Computed values

Q: What does LDA give for Y3PSbAs in #59 (2/2 superlattice)?
A: The atomic volume is 24 Å3/atom.

Q: What does r²SCAN give for CsAuCl4 in C2/c?
A: The atomic volume is 33 Å3/atom.

Task: estimate the r²SCAN+D3(BJ) result for WMoAs2Br2 in #156.
Answer: atomic volume 20 Å3/atom

Q: What does r²SCAN give for Hf2Ti3Rh in #166?
A: The atomic volume is 18 Å3/atom.

Task: estimate the rev-vdW-DF2 result for 1T-PtSe2 in P-3m1.
Answer: atomic volume 21 Å3/atom
Experiment gives it a volume of 20.18 Å³/atom (diffraction).

Q: What does r²SCAN+rVV10 give for WSe2 in R-3m?
A: The atomic volume is 20 Å3/atom.
In experiments on WSe2 (P63/mmc), the volume is 20.15 Å³/atom (diffraction).

Q: What does EAM (force field) give for Co4Pd in #71?
A: The atomic volume is 12 Å3/atom.

Task: estimate the LDA result for InSn in #164 (2/2 superlattice).
Answer: atomic volume 25 Å3/atom

Task: estimate the PET-OMAD-S (machine-learned potential) result for Sr2Pt6BC in #99 (1/1 superlattice).
Answer: atomic volume 16 Å3/atom

Task: estimate the r²SCAN result for TaNbCo8Cu2 in #115 (1/1 superlattice).
Answer: atomic volume 12 Å3/atom

Q: What does r²SCAN give for ordered MgS0.5Te0.5 in #122?
A: The atomic volume is 28 Å3/atom.

Task: estimate the r²SCAN result for Mg2LiY in P4/mmm (3 + 3 superlattice).
Answer: atomic volume 24 Å3/atom

Task: estimate the LDA result for TiMoS2Te2 in #156.
Answer: atomic volume 21 Å3/atom

Task: estimate the PBEsol result for Y3Sc3Zn2N2 in #166 (2/2 superlattice).
Answer: atomic volume 19 Å3/atom

Task: estimate the HSE06 result for AgPN2 in I-42d.
Answer: atomic volume 11 Å3/atom

Q: What does PET-OMat-S (machine-learned potential) give for Zr6Al2BC in #166 (2/2 superlattice)?
A: The atomic volume is 19 Å3/atom.

Q: What does HSE06 give for Rb2AgP in #63?
A: The atomic volume is 32 Å3/atom.

Task: estimate the HSE06 result for YLu in P-6m2 (3 + 3 superlattice).
Answer: atomic volume 32 Å3/atom

Task: estimate the MACE-MPA-0 (machine-learned potential) result for NaTmSe2 in #166.
Answer: atomic volume 25 Å3/atom

Task: estimate the WC result for CrCoCuIn in #129 (1/1 superlattice).
Answer: atomic volume 14 Å3/atom

Task: estimate the HSE06 result for TiNb2 in #63.
Answer: atomic volume 18 Å3/atom

Q: What does PBEsol give for fergusonite LuNbO4?
A: The atomic volume is 12 Å3/atom.

Task: estimate the HSE03 result for MgNbFeCo in #129 (1/1 superlattice).
Answer: atomic volume 13 Å3/atom

Q: What does r²SCAN give for ordered Sr0.5Ca0.5O in #166 (2/2 superlattice)?
A: The atomic volume is 16 Å3/atom.

Task: estimate the LDA result for ordered ZnSe0.5S0.5 in #129 (2/2 superlattice).
Answer: atomic volume 17 Å3/atom

Task: estimate the OFR2 result for Sc2CuAl3 in P3m1.
Answer: atomic volume 18 Å3/atom

Task: estimate the r²SCAN result for Cs2LuScTe4 in R-3m (1 + 1 superlattice).
Answer: atomic volume 37 Å3/atom

Task: estimate the r²SCAN result for GdLuTi4Ir4 in #129 (2/2 superlattice).
Answer: atomic volume 19 Å3/atom

Task: estimate the PBEsol result for MoIr2Co in #40.
Answer: atomic volume 13 Å3/atom

Q: What does MACE-MPA-0 (machine-learned potential) give for FeCoNi2 in #123?
A: The atomic volume is 11 Å3/atom.

Q: What does r²SCAN give for Eu2Li2Te2HF in #115 (1/1 superlattice)?
A: The atomic volume is 21 Å3/atom.

Task: estimate the optPBE-vdW result for PtAuAl in Cmmm (1 + 1 superlattice).
Answer: atomic volume 16 Å3/atom